NbAs (I41md), +2% biaxial strain in the (001) plane, other dimensions held by PET-OMAD-S (machine-learned potential) -> lowest q = 0 optical phonon frequency ν$_{opt}$ (minus sign if imaginary) 133.6 1/cm
wolframite nickel tungstate, ε$_{biax}$ = +0.75% in the (001) plane by PET-OMat-S (machine-learned potential) -> strain energy E$_s$ 1.048 meV/atom, mean in-plane normal stress in the tension-positive convention 1.946 GPa
CaC2-type strontium carbide, uniaxially strained by +2% along [001] by PBE (remark: without LO-TO splitting) -> highest Γ-point phonon frequency 1847 1/cm [experiment: unstrained SrC2 (I4/mmm): highest zone-centre phonon = 1850 cm⁻¹ (powder)]
Co$_2$NiCu$_2$ (R3m, rhombohedral), ε$_{biax}$ = -1% in the (0001) plane by EAM (force field) -> strain energy E$_s$ 2.380 meV/atom, mean in-plane normal stress in the tension-positive convention -3.450 GPa